Computed values

We ran HSE06 on CuMoTi2 (P4/mmm) (in the Ti2MoAl lattice) and found that its calculated bandgap is 0.00 eV.

When Zn6ZrLa (P-6m2) is calculated with HISS+SOC, the calculated bandgap is 0.00 eV.

We ran HSE06 on La2TeS (R3m) and found that its calculated bandgap is 0.00 eV.

We ran DSH on MgZnO2 (P63mc) and found that its calculated bandgap is 4.84 eV. When MgZnO2 (alloy, P63mc) is measured, the band gap is 4.5 eV (film).

We ran SCAN on BaGa3Si (I4mm) and found that its calculated bandgap is 0.00 eV.

We ran evGW0@r²SCAN on BaLiP (P63/mmc) and found that its calculated bandgap is 1.84 eV.

We ran HSE06+D3(BJ) on SrMnAs (P4/nmm) (remark: not the ground state; doubtful: it relaxed to a cell whose proportions differ from the given one's by over 8%) and found that its calculated bandgap is 0.00 eV.

When HfSnSiGeO7 (P1) is calculated with PBEsol, the calculated bandgap is 2.95 eV.

When Heusler InCu2Sc (+2% equibiaxial strain in (001), other strain components zero) is calculated with HSE06, the calculated bandgap is 0.00 eV.

When SnNi10Sb (C2/m) is calculated with r2SCAN, the calculated bandgap is 0.00 eV.

We ran r²SCAN+SOC on Nb2B (R3m) (in the Zr2B lattice) and found that its calculated bandgap is 0.00 eV.

When ZnAu2SiSe2Te2 (C2) is calculated with AM05, the calculated bandgap is 1.37 eV.

We ran HSE06 on Al2Ag2Se3Te (C2) and found that its calculated bandgap is 2.17 eV.

When BaCaBiF (P4/nmm) is calculated with LDA, the calculated bandgap is 0.90 eV.

When Sc2LaH3At6 (Cm) is calculated with r2SCAN, the calculated bandgap is 2.25 eV.

When ScLiS2 (P3m1) is calculated with LDA, the calculated bandgap is 1.71 eV.

We ran PBEsol+SOC on AgCu (Fd-3m) (in the PdAg lattice) and found that its calculated bandgap is 0.00 eV.

When LiRuF6 (P312) (+3% biaxial strain in the (11-20) plane, other dimensions held) is calculated with DD-PBE0, the calculated bandgap is 6.31 eV.

We ran HSEsol on B2CS (I-42d) and found that its calculated bandgap is 2.13 eV.

We ran HSE06+D3(BJ) on ZnSb2Se (R3m) and found that its calculated bandgap is 0.40 eV.

We ran r²SCAN+D3(BJ) on NbTaO2Br4I2 (Cm) (uniaxial strain ε = +1.6% along [001]) and found that its calculated bandgap is 1.15 eV.

We ran DD-RSH-CAM on Al3GaAs3Sb (Cm) and found that its calculated bandgap is 1.64 eV.

We ran HSE06 on MgCdSi2As4 (I-4) (+2.4% uniaxial strain along [110]) and found that its calculated bandgap is 1.73 eV.

We ran HSE06 on PtHfSi (F-43m) and found that its calculated bandgap is 1.73 eV.

We ran HSE06 on RhYS (F-43m) and found that its calculated bandgap is 0.30 eV.

When B-type scandium(III) oxide (C2/m) (uniaxial strain ε = +0.75% along [001]) is calculated with HISS, the calculated bandgap is 6.07 eV. In experiments on unstrained Sc2O3 (cubic, Ia-3), the band gap is 6.0 eV.

We ran WC on BeOsSn (I4mm) and found that its calculated bandgap is 0.00 eV.

We ran HSE06 on Ag3Pd4 (I4/mmm) (in the Au4Ag3 lattice) and found that its calculated bandgap is 0.00 eV.

We ran LAK on Al2GaInN4 (Amm2) and found that its calculated bandgap is 2.49 eV.

We ran PBEsol on magnesium cyanamide (R-3m) (-3% uniaxial deformation along [11-20], cell otherwise fixed) and found that its calculated bandgap is 3.45 eV.

We ran LDA on GaTi2N (R-3m) (+1.5% shear, axes [1-100] and [0001]) and found that its calculated bandgap is 0.00 eV.

When Cs2ThCl4I2 (C2/m) is calculated with PBEsol, the calculated bandgap is 3.99 eV.